GGA-PBEsol gives the (100) surface of CuNiO2 in C2/m (12.1 Å film) a mean density of states in a window of roughly ±0.2 eV centred on EF of 0.329 states/eV per atom, a DOS spin polarization near EF of 62.16 % and a maximum spin magnetic moment on a single atom of 1.161 μB. HSEsol gives a (1 0 0)-oriented surface of Ca2CuO3 (dicalcium cuprate) in Immm (slab thickness = 9.7 Å) a mean density of states in a window of roughly ±0.2 eV centred on EF of 0.177 states/eV per atom. r²SCAN gives a (0 0 1)-oriented surface of Mo5Ta6W in Immm (slab thickness = 6.8 Å) a mean density of states in a window of roughly ±0.2 eV centred on EF of 1.032 states/eV per atom. vdW-DF predicts that a (1 1 0)-oriented surface of Co3Fe5NiPd in P4mm (slab thickness = 3.8 Å) has a mean density of states in a window of roughly ±0.2 eV centred on EF of 0.751 states/eV per atom, a DOS spin polarization near EF of -65.16 % and a maximum spin magnetic moment on a single atom of 2.965 μB. r²SCAN gives the (100) surface of Au2Zn3 in Fdd2 (9.2 Å film) a mean density of states in a window of roughly ±0.2 eV centred on EF of 0.300 states/eV per atom. GGA-PBEsol gives a (10-10)-oriented surface of Cu4LaSc in P6/mmm (slab thickness = 11.0 Å) a mean density of states in a window of roughly ±0.2 eV centred on EF of 0.778 states/eV per atom. r²SCAN gives a (1 0 0)-oriented surface of Cr2GdSi2 in I4/mmm (slab thickness = 7.6 Å) a mean density of states in a window of roughly ±0.2 eV centred on EF of 0.695 states/eV per atom, a DOS spin polarization near EF of 30.78 % and a maximum spin magnetic moment on a single atom of 6.982 μB. GGA-PBEsol predicts that a (1 0 0)-oriented surface of Ir3Ni in I4/mmm (slab thickness = 3.7 Å) has a mean density of states in a window of roughly ±0.2 eV centred on EF of 1.942 states/eV per atom. HSE gives LaS2Y in R-3m a mean density of states in a window of roughly ±0.2 eV centred on EF of 0.409 states/eV per atom and an average Fermi velocity of 7.376 10⁵ m/s. HSE12s gives CHf3N4Zr2 in I4/mmm a mean density of states in a window of roughly ±0.2 eV centred on EF of 0.236 states/eV per atom. r²SCAN predicts that a (1 1 0)-oriented surface of CoGaIrSc in F-43m (slab thickness = 6.4 Å) (remark: doubtful: the cells may be in different spin or electronic states, so their differences needn't come from the stated change) has a mean density of states in a window of roughly ±0.2 eV centred on EF of 0.678 states/eV per atom. GGA-PBEsol gives a (1 0 0)-oriented surface of AgCo2Ni in I4/mmm (slab thickness = 7.1 Å) a mean density of states in a window of roughly ±0.2 eV centred on EF of 1.304 states/eV per atom, a DOS spin polarization near EF of -73.08 % and a maximum spin magnetic moment on a single atom of 1.900 μB. HISS+SOC predicts that a (11-20)-oriented surface of Au2SbSn in R3m (slab thickness = 4.1 Å) has a mean density of states in a window of roughly ±0.2 eV centred on EF of 0.336 states/eV per atom. DFT-LDA predicts that a (0 0 1)-oriented surface of FeGeHf in I4/mmm (slab thickness = 19.7 Å) has a mean density of states in a window of roughly ±0.2 eV centred on EF of 0.749 states/eV per atom, a DOS spin polarization near EF of -0.53 % and a maximum spin magnetic moment on a single atom of 1.860 μB. TM predicts that a (10-11)-oriented surface of Bi2PSn4 in R-3m (slab thickness = 3.7 Å) has a mean density of states in a window of roughly ±0.2 eV centred on EF of 0.483 states/eV per atom. GGA-PBEsol gives AlMn5 in Cmmm a mean density of states in a window of roughly ±0.2 eV centred on EF of 1.097 states/eV per atom, a DOS spin polarization near EF of 48.89 %, a shear modulus (VRH average) of 98.06 GPa, an E_VRH of 254.9 GPa, a maximum spin magnetic moment on a single atom of 2.507 μB and a Hill-averaged Poisson ratio of 0.300. DFT-LDA predicts that the (001) surface of MgAgBi in P4/nmm (6.9 Å film) has a mean density of states in a window of roughly ±0.2 eV centred on EF of 0.332 states/eV per atom. DFT-LDA predicts that a (1 0 0)-oriented surface of GeMgMn in P4/nmm (slab thickness = 3.8 Å) has a mean density of states in a window of roughly ±0.2 eV centred on EF of 0.708 states/eV per atom, a DOS spin polarization near EF of -8.56 % and a maximum spin magnetic moment on a single atom of 3.370 μB. GGA-PBEsol predicts that a (1 0 1)-oriented surface of Al3Ru2Zn in P4/mmm (slab thickness = 11.7 Å) has a mean density of states in a window of roughly ±0.2 eV centred on EF of 0.357 states/eV per atom. r²SCAN predicts that a (10-10)-oriented surface of Co5W in P-62m (slab thickness = 7.5 Å) has a mean density of states in a window of roughly ±0.2 eV centred on EF of 0.956 states/eV per atom, a DOS spin polarization near EF of -18.90 % and a maximum spin magnetic moment on a single atom of 1.856 μB. DFT-LDA gives a (1 1 1)-oriented surface of L12 Cu3Zn (slab thickness = 4.2 Å) (remark: doubtful: the k-mesh, or the interpolation on it, may be too coarse) a mean density of states in a window of roughly ±0.2 eV centred on EF of 0.380 states/eV per atom. vdW-DF2 predicts that SbTbZr in I4/mmm has a mean density of states in a window of roughly ±0.2 eV centred on EF of 2.306 states/eV per atom, a DOS spin polarization near EF of -66.47 % and a maximum spin magnetic moment on a single atom of 5.746 μB. Experimentally, SbTbZr (I4/mmm) has an ordered moment of 5.6 μB (powder, for Tb, 2 K, neutron diffraction). HSE predicts that a film with its surfaces parallel to the (10-11) planes of AlZn4 (approximately 10 Å thick, {733} in cubic notation, with cadmium replacing the outermost zinc) has a mean density of states in a window of roughly ±0.2 eV centred on EF of 0.229 states/eV per atom. DFT-LDA predicts that a film with its surfaces parallel to the (001) planes of Pd2Te (t ≈ 12 Å, outermost Pd atoms replaced with Pt) has a mean density of states in a window of roughly ±0.2 eV centred on EF of 0.511 states/eV per atom. GGA-PBEsol predicts that a (1 0 1)-oriented surface of BaBi2Mn2 in I4/mmm (slab thickness = 8.6 Å) (remark: not the ground state) has a mean density of states in a window of roughly ±0.2 eV centred on EF of 0.927 states/eV per atom, a DOS spin polarization near EF of -9.31 % and a maximum spin magnetic moment on a single atom of 3.647 μB. HSE gives the (101) surface of Ru4RhAl5 in P4/m (10.8 Å film) a mean density of states in a window of roughly ±0.2 eV centred on EF of 0.359 states/eV per atom. r²SCAN predicts that Au2Pt3 in R-3m has a mean density of states in a window of roughly ±0.2 eV centred on EF of 0.942 states/eV per atom. SOGGA predicts that ScPtNiSn in F-43m has a mean density of states in a window of roughly ±0.2 eV centred on EF of 0.585 states/eV per atom and an average Fermi velocity of 4.605 10⁵ m/s. GGA-PBEsol gives the (100) surface of Ta4N5 in I4/m (10.2 Å film) a mean density of states in a window of roughly ±0.2 eV centred on EF of 0.266 states/eV per atom. r²SCAN gives a film with its surfaces parallel to the (101) planes of Hf3InZn2 (t_film ≈ 12 Å, surface ∥ parent {301}_tet, Cu replacing the outermost Zn) a mean density of states in a window of roughly ±0.2 eV centred on EF of 0.917 states/eV per atom. HSE06+D3(BJ) predicts that an isolated sheet of Mo4ReS8Se2 in Cm (number of layers: 1) (remark: doubtful: the average over energy may be far from the value at the Fermi level itself, and can even change the other way) has a mean density of states in a window of roughly ±0.2 eV centred on EF of 0.217 states/eV per atom. HSE gives a film with its surfaces parallel to the (101) planes of GaPtSi (about 10 Å thick, orientation given in the ordered crystal's axes, with aluminum in place of the outermost gallium) (remark: doubtful) a mean density of states in a window of roughly ±0.2 eV centred on EF of 0.395 states/eV per atom.